Simulation summary

Formula	Space group	Theory	Remark	Highest optical phonon frequency at Γ [1/cm]	experiment
NbO2I	Ama2	r²SCAN+rVV10	without LO-TO splitting	766	-
Ba3Br5F	Amm2	r²SCAN+rVV10	without LO-TO splitting	203	-
rubidium mercury fluoride (Rb2HgF4)	Fd-3m, No. 227	r2SCAN meta-GGA	without LO-TO splitting	415	-
NaClO3	R3m	r2SCAN meta-GGA	without LO-TO splitting	944	NaClO3 (P213): highest zone-centre phonon = 984 cm⁻¹ (Raman)